Calculated properties

Crystal & Space group & Case & Method & Remark & Result \\
\hline
Tl2SeS & Fmmm & - & DD-r2SCANH with spin-orbit coupling & - & calculated band-gap energy 1.0 eV \\
KDyO2 & R-3m & - & optB86b-vdW & - & volume per atom 16 Å³/atom \\
TlCe2O2 & I4/mmm & - & r2SCAN+rVV10 & - & formation energy per atom -2.6 eV/atom \\
Y2Ru2O7 pyrochlore(211) surface & - & - & DFT-r2SCAN & may be polar & surface energy 1.8 J m-2 \\
Ti3TaC2 & R-3m & - & DFT-r2SCAN & - & formation energy per atom -0.7 eV/atom \\
β-Bi2Ti4O11 & - & - & DFT-HSE06 & - & formation energy per atom -2.6 eV/atom \\
Sc8CoZn2 & C2/m & - & DFT-r2SCAN & - & calculated band-gap energy 0.0 eV \\
MgAlH5 & C2221 & - & DFT-HSE06 & - & calculated minimum vertical gap between the valence and conduction bands 4.61 eV; crystal density 1.51 g/cm³; decomposition energy ΔEd (compound minus competing phases) 9 meV atom⁻¹ \\
Ca2MnTaO6 & P21/m & - & r2SCAN+U & - & volume per atom 12 Å³/atom \\
X1-Gd2SiO5 & - & - & an estimate of Ce³⁺'s light (PBEsol ΔSCF and a learned potential's force constants, scaled to measurement) & - & estimated Ce³⁺ 5d→4f emission energy 3.21 eV \\
SrGa2B2O7 & Cmcm & ion: H, by: interstitial, directions: 3 & a learned potential (on structures that it relaxed and DFT didn't) & - & 3D migration barrier of interstitial H (machine-learning potential) 0.53 eV \\
GeBr2F2 & C2/c & - & r2SCAN+rVV10 & - & volume per atom 24 Å³/atom \\
Y17FeZr6O36 & P1 & - & DFT-r2SCAN & - & maximum local magnetic moment 3.28 μB; μ0M 0.01 T; ferromagnetic stabilization energy relative to the lowest competing magnetic order -2 meV per magnetic atom \\
BaIn2O4 & P21/c & point defect H_i & a hydrogen-like model (on r2SCAN's band mass) & a hydrogen-like estimate & deepest defect level from the nearest band edge (DD-RSH-CAM) 0.01 eV; depth of the hydrogen interstitial donor level below the conduction band edge, from DD-RSH-CAM 0.01 eV \\
Ruddlesden-Popper Ba2ZrO4 & I4/mmm & - & DFT-HSE06 & - & calculated minimum vertical gap between the valence and conduction bands 4.78 eV; calculated band gap with SOC 4.60 eV \\
YRuGa3 & Pm-3m & neutral point defect V_Ga, under gallium-rich conditions & DFT-r2SCAN & - & E_form 1.4 eV \\
Ba3HfTa4O15 & Pc & - & r2SCAN+rVV10 & - & electron effective mass for density of states calculations 2.58 m0; DOS effective mass md* for holes 7.40 m0; minimum CB to CB+1 separation ΔE_min around the CBM 0.00 eV; electron effective mass in the lightest direction 0.42 m0; largest principal value of the conduction-band effective mass tensor 5.67 m0; absolute CBM offset between spin channels 0.00 eV \\
Y3GaO6 & Cmc21 & - & DFT-r2SCAN & - & shallow-donor binding energy in the hydrogenic effective-mass approximation 48.3 meV; hydrogenic donor radius 11.0 Å; static permittivity εs in the screened Coulomb potential of a point charge 13.5 \\
Rb2Be2Si2O7 & Pnn2 & - & an optimally tuned hybrid with spin-orbit coupling & - & calculated band-gap energy 8.4 eV \\
Sm5Bi4Te & I4/m & - & r2SCAN+rVV10 & - & volume per atom 32 Å³/atom \\
Ca3Pt2Bi3(001) surface & Cmcm & - & DFT-r2SCAN & - & WF 4.3 eV \\
L10 TiGa & - & - & r2SCAN+rVV10 & - & bulk modulus B0 131 GPa \\
Fe2CoSn3 & Cmmm & point defect He_i & DFT-r2SCAN & - & single-atom helium binding energy in the host -0.73 eV; relaxation volume of one He interstitial 2.1 Å^3; difference in total cell magnetic moment (with minus without one interstitial He atom) -0.26 μB \\
MgCdGe & P-62m & - & DFT-r2SCAN & - & volume per atom 21 Å³/atom \\